DFT results

- Fe2CoNi2(10-11) slab (#166), 4.3 Å film: r²SCAN+rVV10 magnetic moment per atom 1.88 μB/atom
- alpha-MgCl2 (#166), ultrathin sheet, 4 layers: r²SCAN+D3(BJ) conduction band minimum below the vacuum level 1.77 eV
- laitakarite (Bi4Se3): r²SCAN+rVV10 unit-cell edge length a 4.276 Å, lattice constant c 40.57 Å; vs observed: a = 4.27, c = 40 Å (diffraction)
- MgNi2In4(10-11) slab (#166), 3.7 Å film: HSE12s vacuum work function 4.00 eV
- VMnRuZn (F-43m), (110) surface, 8.3 Å film: r²SCAN+rVV10 (remark: doubtful) vacuum work function 4.78 eV
- CdSnGe2O6 (#15): r2SCAN hole effective mass m_h* harmonically averaged over directions 1.561 mₑ
- NiAl6(0001) slab (#148), 11.2 Å film: PBEsol computed VBM–CBM gap 0.00 eV
- AgF2(010) slab (#60), 10.6 Å film: HISS+SOC (remark: doubtful: it includes the strain energy of another functional's geometry) specific surface energy 0.86 J m-2
- KGeF2Cl (#11): r2SCAN volume 22.0 Å3/atom
- Ag2ZnCl4 (#82), Ga-on-Zn substitution (Ga_Zn), 1 in 5: GW (G₀W₀@r²SCAN) computed widest DOS gap near the Fermi level E_F 2.154 eV, computed E_LUMO − E_HOMO 1.412 eV
- Sn5Ge5Si6 (#1): HSE06 computed E_LUMO − E_HOMO 0.023 eV
- SnPt2S2Se4 (#12), neutral antisite Pt on the S sublattice (Pt_S), 27-atom cell: sX-LDA computed widest DOS gap near the Fermi level E_F 0.859 eV, computed E_LUMO − E_HOMO 0.859 eV
- Y6CuBi2 (P31m), neutral Cu-on-Y antisite (14-fold site), 27-atom cell: r2SCAN mean outward displacement of first-shell atoms from the defect site -0.046 Å, maximum host-atom displacement 0.218 Å
- MgGa12(001) slab (#204), 7.7 Å film: PBEsol (remark: doubtful) density of electronic states g(E) within roughly 0.2 eV on either side of the Fermi level 0.382 states/eV per atom
- Mg2Cd2S3Se(010) slab (#8), 8.2 Å film: PBEsol+D3(BJ) (remark: doubtful: it includes the strain energy of another functional's geometry) specific surface energy 0.65 J m-2
- SrPbZr3O8 (#8): r2SCAN Debye characteristic temperature from elastic data 363.0 K
- InGa2Al4N7 (#160), neutral Ga monovacancy (V_Ga) (site 1 of 2), 42-atom cell: r2SCAN net magnetic moment of the simulation cell (spin only) 3 μB, maximum spin magnetic moment on a single atom 0.595 μB
- MnFe4Ni (#38): PBEsol unit-cell edge length a 3.943 Å, length of lattice vector b 2.829 Å, lattice constant c 11.75 Å, crystallographic density D_x 8.539 g/cc, ⟨d_NN⟩ 2.400 Å, shortest nearest-neighbor distance 2.380 Å
- LaTi2O6 (#121): PBEsol density of electronic states g(E) within roughly 0.4 eV on either side of the Fermi level 0.524 states/eV per atom
- Mo2VSe5Te, Nb-on-Mo substitution (Nb_Mo) (next to 4 Se and 2 Te) in a sheet, 1 in 6: r2SCAN unit-cell edge length a 3.379 Å, length of lattice vector b 17.59 Å, thickness d from the bottommost to the topmost atom 3.570 Å, average of the 6 shortest interatomic distances from the doping site 2.641 Å, change in the in-plane area per atom 0.862 %
- Ni5As (#12): r²SCAN+rVV10 E_f -0.07 eV per atom
- η-Fe5Si3, Li-on-Fe substitution (Li_Fe) (8-fold site), 10% Li: PBEsol+DMFT largest long-lived d-shell local moment in the paramagnetic state 0.743 μB, largest instantaneous d-electron local moment 1.853 μB
- NaAgCl6 (#2), neutral interstitial Li atom (Li_i), 32-atom cell: rVV10 maximum host-atom displacement 0.367 Å
- Sc2In2GaN5(100) slab (#12), 9.2 Å film: HSE12+SOC (remark: doubtful: it includes the strain energy of another functional's geometry) specific surface energy 3.08 J m-2
- MgAg3In3, (0001)-oriented film, about 11 Å thick (on the ordered crystal's own axes): PBEsol vacuum work function 4.19 eV
- Ca2ZrSnS6(010) slab (#14), 10.5 Å film: r2SCAN conduction band minimum below the vacuum level 5.14 eV
- CaP2O4H4 (#15), neutral H monovacancy (V_H) (site 1 of 2), 66-atom cell: LDA computed widest DOS gap near the Fermi level E_F 2.609 eV, computed E_LUMO − E_HOMO 0.943 eV
- PbO (#87), neutral native Pb interstitial (Pb_i), 24-atom cell: r²SCAN+rVV10 computed widest DOS gap near the Fermi level E_F 1.404 eV, computed E_LUMO − E_HOMO 0.000 eV; vs observed: undoped PbO (tetragonal, P4/nmm): band gap 1.9 eV (indirect)
- A15 V3Au: vdW-DF-C09 density of electronic states g(E) within roughly 0.4 eV on either side of the Fermi level 1.417 states/eV per atom
- D022 VAl3, Hf-on-vanadium substitution (Hf_V), 1 in 9: PBEsol+DMFT largest long-lived d-shell local moment in the paramagnetic state 0.218 μB, largest instantaneous d-electron local moment 1.870 μB
- Fe4CoAl(101) slab (#123), 10.7 Å film: BEEF-vdW magnetic moment per atom 1.91 μB/atom
- BaMg4Ge3 (#123), neutral antisite Mg on the Ge sublattice (Mg_Ge) (8-fold site), 32-atom cell, from the pure elements: BEEF-vdW (remark: doubtful: it includes the strain energy of another functional's geometry) ΔE_f 2.07 eV